Computed values

PET-MAD-S 1.6 (machine-learned potential) predicts that the titanium niobium aluminum carbide TiNbAlC in P-6m2 (+2% uniaxial strain along [0001]) (remark: without LO-TO splitting) has a highest zone-center phonon frequency of 651 cm-1. MACE-MPA-0 (machine-learned potential) predicts that the beryllium cadmium zinc sulfide BeCdZnS3 in P3m1 (remark: without LO-TO splitting) has a highest zone-center phonon frequency of 533 cm-1. DFT (PBE) predicts that an ultrathin sheet of Ga2SSe (remark: without LO-TO splitting) has a highest zone-center phonon frequency of 324 cm-1. PET-OMat-S (machine-learned potential) gives BGaInN4Sc in P2/m (remark: without LO-TO splitting) a highest zone-center phonon frequency of 1601 cm-1. MACE-MPA-0 (machine-learned potential) gives the thallium vanadium niobium oxide Tl6VNbO8 in Amm2 (remark: doubtful: it relaxed to a cell whose proportions differ from the given one's by over 8%; without LO-TO splitting) a highest zone-center phonon frequency of 797 cm-1. DFT (r2SCAN) gives YAlO3 (yttrium monoaluminate) in R32 (+2.4% uniaxial strain along [1-100]) (remark: without LO-TO splitting) a highest zone-center phonon frequency of 710 cm-1. DFT (LDA) predicts that InP (indium monophosphide) (-1% biaxial strain in the (001) plane) (remark: without LO-TO splitting) has a highest zone-center phonon frequency of 313 cm-1. When unstrained InP (zinc blende, F-43m) is measured, the highest zone-centre phonon is 305 cm⁻¹ (single crystal, 300 K, Raman scattering). DFT (LDA) gives WS2 (tungsten(IV) sulfide) in P63/mmc (+2% biaxial strain in the (0001) plane) (remark: without LO-TO splitting) a highest zone-center phonon frequency of 434 cm-1. When WS2 (P63/mmc) is measured, the highest zone-centre phonon is 438 cm⁻¹ (at 300 K, by infrared reflectance, on a pressed pellet). DFT (PBE) predicts that GaAs (gallium monoarsenide) (+1.5% biaxial strain in the (110) plane, other dimensions held) (remark: without LO-TO splitting) has a highest zone-center phonon frequency of 243 cm-1. When unstrained GaAs (F-43m) is measured, the highest zone-centre phonon is 267.5 cm⁻¹ (zone-centre TO phonon). DFT (LDA) predicts that the lithium magnesium chloride Li6MgCl8 in Fm-3m (remark: without LO-TO splitting) has a highest zone-center phonon frequency of 420 cm-1. PET-MAD-S 1.6 (machine-learned potential) gives C3Hf4N4Zr3 in I4mm (remark: without LO-TO splitting) a highest zone-center phonon frequency of 582 cm-1. PBE+D3 predicts that wurtzite lithium chloride (+4.5% shear strain between [0001] and [11-20]) (remark: without LO-TO splitting) has a highest zone-center phonon frequency of 385 cm-1. Experimentally, LiCl (Fm-3m) has a highest zone-centre phonon of 201 cm⁻¹ (film, far-infrared transmission).